Calculated properties

ZrNbGa2Al4 (P4mm) / r2SCAN meta-GGA / V/N: 16.5 Å^3/atom
V5CoSi2 (P-4m2) / r2SCAN meta-GGA / V/N: 12.3 Å^3/atom
Ta2C (Fd-3m), no spin / r2SCAN meta-GGA / V/N: 13.9 Å^3/atom; vs experiment: Ta2C (P-3m1): volume 13.77 Å³/atom (293 K, diffraction)
CsBaZn[B(OH)4]F4 (I-4) / r2SCAN meta-GGA / V/N: 13.8 Å^3/atom
Ca3Hf2O7 (Cmc2_1) / r2SCAN meta-GGA / V/N: 13.3 Å^3/atom
Hf6ZnAl (Fm-3m) / r2SCAN meta-GGA / V/N: 19.9 Å^3/atom
MgInIO6 (P321) / r2SCAN+rVV10 / V/N: 11.5 Å^3/atom
Hf5NiSb3 (P6_3/mcm) / r2SCAN+rVV10 / V/N: 19.7 Å^3/atom